With PET-OMat-S (machine-learned potential), we obtain for CsRb₃Tl₂In₂Te₄ (space group Pm) a V/N of 45.2 Å3/atom. Calculations on BaCa₃MgTe₅ (space group Cm) with GGA-PBEsol yield a V/N of 32.1 Å3/atom. With r²SCAN, we obtain for Al₂CO (space group I4̄2d) (-1% uniaxial deformation along [100]) a V/N of 11.1 Å3/atom. With PET-OMAD-S (machine-learned potential), we obtain for SrPd₂Si₂ (space group I4/mmm) a V/N of 18.1 Å3/atom. With SevenNet-l3i5 (machine-learned potential), we obtain for SnSiGe₂ (space group R3m) ((0001) biaxial strain, ε = -3%) a V/N of 24.4 Å3/atom. Calculations on hexagonal Pd2Ge (space group P-62m) (-2% biaxial strain in the (0001) plane) with r²SCAN yield a V/N of 14.9 Å3/atom. With r²SCAN, we obtain for cubic Ca2Sn (space group Fm-3m) a V/N of 35.8 Å3/atom. With PET-OMAD-S (machine-learned potential), we obtain for LaCuS₂ (space group P4̄2₁m) a V/N of 22.3 Å3/atom. In experiments on LaCuS2 (P21/c), the volume is 20.70 Å³/atom (diffraction). Calculations on rutile PbO₂ with GGA-PBEsol yield a V/N of 14.2 Å3/atom. When it is measured, the volume is 13.88 Å³/atom (diffraction). Calculations on Ti₂Au₄Ni₂B (space group I4/mmm) with r²SCAN yield a V/N of 14.8 Å3/atom. With HSE, we obtain for Ga₅P₄Sb (space group R3m) (pressurized to 1.5 GPa) a V/N of 21.6 Å3/atom. With GGA-PBEsol, we obtain for MgCu₄P₂ (space group P4₂/mnm) ((001) biaxial strain, ε = -0.8%) a V/N of 13.2 Å3/atom. With GGA-PBEsol, we obtain for Nb₂Ag (space group Fmmm) a V/N of 17.1 Å3/atom. With r2SCAN+rVV10, we obtain for PtAlF₆ (space group C2/m) a V/N of 12.0 Å3/atom. Calculations on Mg₅InGa (space group P4/mmm) with SCAN+rVV10 yield a V/N of 22.0 Å3/atom. With vdW-DF3-opt2, we obtain for Mg3CdTe4 (space group P-43m) a V/N of 34.1 Å3/atom.